Calculated properties

Crystal & Space group & Case & Theory & Remark & Result & experiment \\
\hline
NiFe & Pm$\bar{3}$m, No. 221 & under 2.5 GPa pressure & PBE & - & net magnetic moment μ 1.75 μB per atom & Fe0.5Ni0.5 (alloy, Fm-3m) at ambient pressure: saturation moment per atom = 1.65 μB (magnetisation) \\
ScAl$_{3}$O$_{6}$ & R3, No. 146 & uniaxial strain ε = +3.6% along [0001] & PBEsol & - & lowest zone-center optical phonon frequency (negative if imaginary) 231.3 cm⁻¹ & - \\
CuSbS$_{2}$ (copper antimony disulphide) & R3m, No. 160 & - & LDA & - & V/N 20.9 Å3/atom & CuSbS2 (Pnma): volume = 20.69 Å³/atom (diffraction) \\
FeS (ferrous sulfide) & P4/nmm, No. 129 & - & LDA & doubtful: it includes the strain energy of another functional's geometry & enthalpy of formation -0.68 eV per atom & FeS (phase not stated): formation enthalpy = -95.06 kJ/mol (298 K) \\